Crystal  Space group  Case  Theory  Remark  Result  observed
Li2TaNbO6  R-3  -  PBE  doubtful: it includes the strain energy of another functional's geometry  E_f -2.6 eV atom⁻¹  -
natroxalate (NaCO2)  -  -  LDA  -  calculated band gap E_g 3.3 eV  -
PbSrHfSnO6  Pmmm  at p = 9 GPa  PBE  -  distance from oxygen to the furthest atom in its first coordination sphere 2.042 Å; ΔV/V -5.079 %  -
Cs2Au2I3Cl3  Fmm2  -  PBE  doubtful  orientationally averaged effective hole mass (harmonic average) 1.316 m₀  -
Ca6SnGeO2  P4/mmm  -  PBE+D3(BJ)  without LO-TO splitting  maximum zone-center phonon frequency (no LO-TO splitting) 365 cm⁻¹  -
LuTaCl8  P2  -  PBE+D3(BJ)  -  E_f -1.8 eV atom⁻¹  -
Ti2Sn  P63/mmc  at p = 10 GPa  SCAN  doubtful  density of states within about 0.2 eV of the Fermi energy 0.374 states/eV per atom  -
LiAgCl2  P4/mmm  -  MACE-MPA-0+D3(BJ) (machine-learned potential)  -  E_f -1.3 eV atom⁻¹  -
ZrHfS3Se  P3m1  same cell size and shape as ZrTiS3Se  PBE+D3(BJ)  -  average distance from each atom to its closest neighbor 2.541 Å; mean Hf-site bond distance (CN = 6) 2.572 Å  -
KF  Fm-3m  -  B3PW91  -  calculated smallest direct gap 8.781 eV  band gap 10.7 eV (rocksalt)
CeLaSb2Te2  P4mm  -  PBE+D3  -  largest on-site spin moment 0.575 Bohr magnetons  -
ZnSiN2  R-3m  -  PBE  -  stiffness matrix element C13 87.13 GPa; stiffness matrix element C33 465.4 GPa; stiffness matrix element C44 52.88 GPa; isotropic Poisson ratio (VRH) 0.291; speed of sound (longitudinal, polycrystalline) 8.134 km s⁻¹; transverse sound velocity v_t of the polycrystalline aggregate 4.415 km s⁻¹  -
Cu4AlGa3O8  P-3m1  -  PBE  -  E_f -1.5 eV atom⁻¹  -
GeSi2C2Sn  Cm  -  PBEsol  -  cell volume per atom 15 Å³ per atom  -
La2O3  Pbcn  -  PBEsol  -  calculated smallest direct gap 3.928 eV  La2O3 (C-form, Ia-3): optical gap 5.6 eV (film, onset of strong absorption, UV absorption edge)
ScAlO3  R3c  -  LDA  -  bulk modulus K 195 GPa  ScAlO3 (Pnma): bulk modulus 218 GPa (isothermal equation of state from diffraction to 5.2 GPa)
Y2Ru2GeSi  Pmn21  uniaxial strain ∥ [100]: +0.5%  PBE  -  cell length a 4.386 Å; cell length b 7.029 Å; c-axis length 7.191 Å; ρ_calc 7.201 g cm⁻³; average distance from each atom to its closest neighbor 2.640 Å; min. Ge–1NN distance 2.546 Å  -
PtCoOSe  R3m  -3.6% biaxial strain in the (10-10) plane  PBE  -  density of states within about 0.2 eV of the Fermi energy 0.429 states/eV per atom; mean Fermi speed 3.203 10⁵ m/s; mean in-plane stress σ_∥ (positive = tensile) -11.41 GPa  -
Cs2Nb2I3Br3  Amm2  +1% (001) biaxial strain  LDA  -  cell volume per atom 33 Å³ per atom  -
AgAsNF  R3m  same cell size and shape as NaAsNF  HSE06@PBE  -  calculated band gap E_g 1.5 eV  -
Pb2Zn2S3Se  P3m1  -  MACE-MPA-0 (machine-learned potential)  without LO-TO splitting  maximum zone-center phonon frequency (no LO-TO splitting) 295 cm⁻¹  -
MnZnS2  Cm  -  PET-OMat-S (machine-learned potential)  -  arithmetic mean of the Voigt and Reuss shear moduli 23.48 GPa; isotropic Young's modulus in the Voigt–Reuss–Hill (VRH) scheme 62.56 GPa; isotropic Poisson ratio (VRH) 0.332; speed of sound (longitudinal, polycrystalline) 5.082 km s⁻¹; transverse sound velocity v_t of the polycrystalline aggregate 2.548 km s⁻¹; elastic-constant Debye temperature T_D 307.6 K  -
HgSe  Fm-3m  same cell size and shape as PbSe  PBEsol  -  average distance from each atom to its closest neighbor 3.051 Å; mean Hg-site bond distance (CN = 6) 3.051 Å  -
ZrSiC2  P63mc  -  PET-MAD-S 1.6 (machine-learned potential)  -  minimum optical phonon frequency ω_min at the Γ point (imaginary modes negative) 82.29 cm⁻¹  -